DFT results

| Crystal | Symmetry | System | Functional | Remark | Result | experimental value |
|---|---|---|---|---|---|---|
| Mg2SSe | P3m1 | P substitutional on Se, on 1 of 9 sublattice sites | GGA-PBE | - | net spin magnetic moment per cell 1 μ_B; highest spin magnetic moment among all atomic sites 0.263 μ_B | - |
| CdZn4Se5 | R3m | (11-20) surface, 6.2 Å film | GGA-PBE | - | mean NN distance 2.454 Å; vertical distance between the film's topmost and bottommost nuclei 4.790 Å; shortest interatomic distance 2.412 Å | - |
| GeSiO4 | I4_1md | (110) surface, thickness t = 8.6 Å | LDA | - | electron affinity (EA) 5.81 eV | - |
| Ir2P | Fm-3m | (111) surface, thickness t = 16.1 Å | LDA | - | work function Φ 5.35 eV | - |
| Si7Ge | P-43m | Sb substitutional on Ge, on 1 of 4 sublattice sites | WC | doubtful: it includes the strain energy of another functional's geometry | energy of substitution 0.89 eV | - |
| Mg2Zn2CdO5 | Cm | - | LDA | - | energy of mixing ΔE_mix (reference states: Mg2Zn3O5 and Mg2Cd3O5, both in space group Cm) 6.566 meV atom⁻¹ | - |
| YTiGe | P4/nmm | neutral Y-on-Ti antisite defect, calculated in a cell of 24 atoms | optB88-vdW | - | density of states within about 0.4 eV of the Fermi energy 1.061 states/eV per atom | - |
| InTe | P-6m2 | ultrathin sheet, 1 ML | r2SCAN+D3(BJ) | - | directionally averaged hole effective mass (harmonic mean) 3.291 mₑ | - |
| AlN | - | (10-10) surface, thickness t = 8.1 Å | GGA-PBE | doubtful: it includes the strain energy of another functional's geometry | γ_surf 2.18 J/m² | - |
| MnIrGe2 | P6/mmm | - | RPBE | - | density of states within about 0.4 eV of the Fermi energy 0.488 states/eV per atom; spin polarization P close to the Fermi level -16.08 %; highest spin magnetic moment among all atomic sites 1.948 μ_B | - |
| PtNiGe2 | P2_1/m | (010) surface, thickness t = 5.4 Å | GGA-PBEsol | - | work function Φ 4.74 eV | - |
| perovskite MgGeO3 | - | - | GGA-PBEsol | - | theoretical bandgap energy 3.13 eV | MgGeO3 (Pbca): optical gap 5.68 eV (polycrystal, 295 K, diffuse reflectance) |
| In2CO | R3m | neutral In-site vacancy (next to 1 C and 3 O), calculated in a cell of 28 atoms | GGA-PBE | - | mean outward displacement of first-shell atoms from the defect site 0.651 Å; largest displacement of a host atom 1.113 Å | - |
| PtPdAuIn | Pmm2 | (110) surface, thickness t = 9.5 Å | GGA-PBE | - | density of states within about 0.2 eV of the Fermi energy 0.389 states/eV per atom | - |
| Co3Al8 | C2/m | (100) surface, thickness t = 12.1 Å | GGA-PBE | doubtful: it includes the strain energy of another functional's geometry | γ_surf 1.04 J/m² | - |
| Sb4Se5S | Pmn2_1 | - | PBE+D3(BJ) | - | cell volume per atom 26.0 Å³/atom | - |
| rhombohedral In2O3 | - | (0001) surface, thickness t = 7.4 Å | PBE+D3(BJ) | - | electron affinity (EA) 5.16 eV | In2O3 (Ia-3): electron affinity 4.5 eV |
| low quartz (SiO2) | - | N substitutional on O, on 1 of 18 sublattice sites | PBE0@PBE | - | theoretical width of the largest electronic gap close to E_F 3.666 eV; theoretical electronic gap between occupied and empty levels 3.650 eV; net spin magnetic moment per cell 1 μ_B; highest spin magnetic moment among all atomic sites 0.284 μ_B | undoped SiO2 (hexagonal, P3121): band gap 8.9 eV (direct) |
| Sn4S5Se3 | Cm | - | PBE+D3 | doubtful: it includes the strain energy of another functional's geometry | heat of formation -0.42 eV/atom | - |
| Ba2PCl | R-3m | (11-20) surface, thickness t = 9.2 Å | GGA-PBE | - | electron affinity (EA) 0.88 eV | - |
| Cs4IBr3 | Im-3m | - | AM05 | - | heat of formation -2.00 eV/atom | - |
| alpha-Sc | - | - | vdW-DF-C09 | - | density of states within about 0.4 eV of the Fermi energy 1.771 states/eV per atom | - |
| Sn4SiGe3 | Pm | neutral Sn-site vacancy (site 1 of 4), 32-site supercell, all Δμ = 0 relative to the elemental phases | GGA-PBEsol | - | defect formation energy 2.51 eV | - |
| SnSiGe | Cm | - | GFN1-xTB (tight binding) | - | energy of mixing ΔE_mix (reference states: SnSi2 and SnGe2, both in space group C2/m) -68.02 meV atom⁻¹ | - |
| β-LiAl | - | (110) surface, thickness t = 11.2 Å | r2SCAN+D3(BJ) | - | density of states within about 0.2 eV of the Fermi energy 0.220 states/eV per atom | - |
| Sn2SeTe | C2/m | - | GGA-PBEsol | - | theoretical bandgap energy 0.00 eV | - |
| K4ZnAs2 | R-3m | (11-20) surface, 14.2 Å film | r²SCAN | - | IP 2.93 eV | - |
| FeSb | P63/mmc | (11-20) surface, 4.0 Å film | GGA-PBEsol | - | work function Φ 4.35 eV | - |
| InAg3O2 | R-3m | Ni substitutional on In, on 1 of 4 sublattice sites | r²SCAN | doubtful: it includes the strain energy of another functional's geometry | energy of substitution 0.38 eV | - |
| Mo4GaS8 | F-43m | (001) surface, thickness t = 4.8 Å | GGA-PBEsol | - | γ_surf 0.58 J/m² | - |
| gamma′-NbCo3 | - | (111) surface, thickness t = 6.2 Å | vdW-DF-cx | doubtful: it includes the strain energy of another functional's geometry | γ_surf 3.32 J/m² | - |
| Heusler TiRu2Al | Fm-3m | Ga substitutional on Al, on 1 of 8 sublattice sites | LDA | - | energy of substitution 0.50 eV | - |